At the HSE06 level, wolframite InTaO4 (P2/c) shows a computed maximum bandgap in the neighbourhood of the Fermi energy of 5.341 eV and a computed E_gap (HOMO-LUMO) of 5.341 eV.
At the GGA-PBEsol level, Bi substituting for Sn in PbSnO3 (R-3) (1 in 8) shows a computed maximum bandgap in the neighbourhood of the Fermi energy of 1.394 eV and a computed E_gap (HOMO-LUMO) of 0.068 eV. When undoped PbSnO3 (Fd-3m) is measured, the band gap is 2.8 eV (powder, UV-vis diffuse reflectance).
At the HSE06+D3(BJ) level, Au substituting for Se in beta-InSe (P63/mmc) (1 in 16) (remark: doubtful) shows a computed maximum bandgap in the neighbourhood of the Fermi energy of 0.861 eV, a net μ_spin per cell of 0.500 μB and a highest spin moment of any atom of 0.050 μB. Experimentally, InSe (P63/mmc) has a band gap of 1.34 eV (as the energy of the lowest free exciton, at 17 K, by optical absorption, on a single crystal).
At the HSE06 level, the neutral point defect Baᵢ in BaSiF₆ (barium fluorosilicate) (Fm3̄m) (32-atom host supercell) shows a computed maximum bandgap in the neighbourhood of the Fermi energy of 7.794 eV and a computed E_gap (HOMO-LUMO) of 1.250 eV.
According to HSE06, the neutral point defect V(S) in BaMgS₂O₈ (R3̄) (48-atom host supercell) (remark: doubtful) has a computed maximum bandgap in the neighbourhood of the Fermi energy of 3.226 eV.
According to GGA-PBEsol, the point defect Ta(Zr) in BaZrO₃ (barium zirconate) (I4/mcm) (1 of 8 replaced) has a computed maximum bandgap in the neighbourhood of the Fermi energy of 3.013 eV and a computed E_gap (HOMO-LUMO) of 0.000 eV. As measured, undoped BaZrO3 (cubic perovskite, Pm-3m) has a band gap of 4.74 eV (UV-visible transmittance).
At the r2SCAN+SOC level, the point defect Mn(Si) in chalcopyrite cadmium silicon arsenide (25% Mn-doped) shows a computed maximum bandgap in the neighbourhood of the Fermi energy of 0.255 eV and a computed E_gap (HOMO-LUMO) of 0.000 eV. Measurements on undoped CdSiAs2 (chalcopyrite, I-42d) find a band gap of 1.6 eV (298 K).
According to HSE06, the point defect Li(Na) (site 2 of 2) in sodium calcium tin bromide (Na₂CaSnBr₆) (R3) (1 of 6 replaced) has a computed maximum bandgap in the neighbourhood of the Fermi energy of 4.176 eV and a computed E_gap (HOMO-LUMO) of 4.176 eV.
According to HSE06, the point defect Mg(Ag) in silver gallium platinum oxide (AgGaPtO₄) (Imma) (1 of 4 replaced) has a computed maximum bandgap in the neighbourhood of the Fermi energy of 1.820 eV and a computed E_gap (HOMO-LUMO) of 0.000 eV.
According to HSE06, the point defect In(Si) in tetragonal silicon disulfide (I4̄2d) (1 of 16 replaced) (remark: doubtful: the k-mesh, or the interpolation on it, may be too coarse) has a computed maximum bandgap in the neighbourhood of the Fermi energy of 3.839 eV.
According to HISS, GaAl₆N₃P₄ (R3m) has a computed maximum bandgap in the neighbourhood of the Fermi energy of 0.602 eV and a computed E_gap (HOMO-LUMO) of 0.602 eV.
According to HSE06, Cd3HgS2Te2 (Amm2) has a computed maximum bandgap in the neighbourhood of the Fermi energy of 0.897 eV and a computed E_gap (HOMO-LUMO) of 0.897 eV.
According to LAK, the neutral point defect V(Sc) (site 3 of 3) in scandium indium aluminum nitride (Sc₆InAlN₈) (P4̄2m) (32-atom host supercell) has a computed maximum bandgap in the neighbourhood of the Fermi energy of 2.473 eV and a computed E_gap (HOMO-LUMO) of 0.000 eV.
At the HLE17 level, Zn₇S₅Te₂ (Cm) shows a computed maximum bandgap in the neighbourhood of the Fermi energy of 1.746 eV and a computed E_gap (HOMO-LUMO) of 1.746 eV.
At the HISS level, lithium iron bromide (Li₂FeBr₄) (Cmmm) shows a computed maximum bandgap in the neighbourhood of the Fermi energy of 4.775 eV, a computed E_gap (HOMO-LUMO) of 4.775 eV and a highest spin moment of any atom of 3.733 μB.
According to evGW@r2SCAN, Cd substituting for Zn in chalcopyrite ZnSnAs2 (I-42d) (1 in 8) has a computed maximum bandgap in the neighbourhood of the Fermi energy of 0.478 eV and a computed E_gap (HOMO-LUMO) of 0.478 eV. When undoped ZnSnAs2 (I-42d) is measured, the band gap is 0.73 eV.